DFT results

compound, symmetry, case, theory, remark, result, measured
tetradymite-type Sb2SeTe2, R-3m, -, PET-MAD-S 1.6+D3(BJ) (machine-learned potential), -, average volume per atom 31.1 A^3/atom, "volume = 30.32 Å³/atom (302 K, diffraction)"
Mg2CdZnO4(110), #99, film thickness 11.1 Å, PBEsol, -, electron affinity χ 3.92 eV, -
cadmium(II) chloride, #115, "two-dimensional (2D) nanosheet, thickness of 5 layers", r2SCAN+rVV10, doubtful: the cell may not be fully relaxed, cleavage energy E_cl 0.23 J/m², -
Ge5Si3, #156, "neutral Ge vacancy (site 2 of 5), Si-rich environment, 32 atoms per supercell", PBE, -, energy of formation 2.98 eV, -